DFT results

HSE06 run on tetragonal C4 Nb3 Ta1 in I4/mmm finished: formation energy = -0.72 eV per atom
LDA run on tetragonal zirconium oxide, +4.5% [100]/[001] shear strain finished: energy relative to the unstrained cell = 3.216 meV/atom, shear stress = 2.066 GPa
r2SCAN run on tetragonal As1 Sc2 Se1 in P4/mmm finished: volume = 20.4 Å³ per atom
PBEsol run on hexagonal Cu2 Mg1 Sr1 in P6₃/mmc finished: density = 4.441 g/cm³, mean distance to the nearest neighbour = 2.697 Å, lattice constant a = 4.434 Å, lattice constant c = 10.50 Å, mean distance from the Sr site to its 8 nearest neighbours = 3.301 Å
PBEsol run on triclinic Hf4 Mg3 N3 Zr2 in P1̄ finished: mean distance from Hf to its 3 nearest neighbours = 2.215 Å
HLE17 run on monoclinic Cl3 Fr2 I2 Na3 in Cm (remark: doubtful) finished: hole mass (harmonic mean over directions) = 2.245 m_e
PBEsol run on hexagonal O2 Sb1 Sc4 Te1 in P6̄m2 finished: density = 5.827 g/cm³, mean distance to the nearest neighbour = 2.426 Å, lattice constant a = 3.422 Å, lattice constant c = 12.96 Å, mean distance from the O site to its 6 nearest neighbours = 2.272 Å
r2SCAN run on hexagonal C2 Si1 Ti3 in P6₃/mmc finished: resistivity from phonons at 300 K (in the basal plane) = 17.32 μΩ cm, resistivity from phonons at 300 K (along c) = 23.32 μΩ cm, electron-phonon coupling constant λ = 0.373, electrons' mean free path at 300 K = 8.931 nm [lab value: resistivity 22.2 μΩ cm (ceramic)]
PET-OMat-S (machine-learned potential) run on Al6C3TeS2 in C2 finished: formation energy = -0.35 eV per atom
HISS run on PtCoO₂ delafossite, (101̄0) plane strained biaxially by +3% finished: volume = 10.5 Å³ per atom
PBEsol+D3 run on rhombohedral As1 Cl1 Sr2 in R3̄m, +3% (0001) biaxial strain, out-of-plane dimension fixed finished: theoretical smallest direct gap = 1.464 eV
PBEsol run on orthorhombic Al1 La2 Sn1 in Amm2 finished: density of states within about 0.2 eV of the Fermi level = 1.052 states/eV per atom, mean Fermi velocity = 2.290 10⁵ m/s, shear modulus (Hill average) = 25.91 GPa, Young's modulus (Hill average) = 67.13 GPa, Poisson's ratio (Hill average) = 0.296, longitudinal speed of sound in a polycrystal = 3.885 km/s
r2SCAN+rVV10 run on cubic Hf1 Pd3 in Pm3̄m finished: volume = 15.6 Å³ per atom [lab value: Hf1 Pd3 (P63/mmc): volume 15.57 Å³/atom (diffraction)]
rVV10 run on tetragonal Ba2 O6 Sb1 Tl1 in I4/m finished: mean electron effective mass = 0.40 electron masses
HSE06 run on hexagonal C1 Si2 Ti6 in P6̄2m (remark: without LO-TO splitting) finished: highest zone-center phonon frequency = 553 cm⁻¹
PBEsol run on rhombohedral B2 N1 P1 in R3m, (0001) plane strained biaxially by +0.75% (remark: without LO-TO splitting) finished: highest zone-center phonon frequency = 1074 cm⁻¹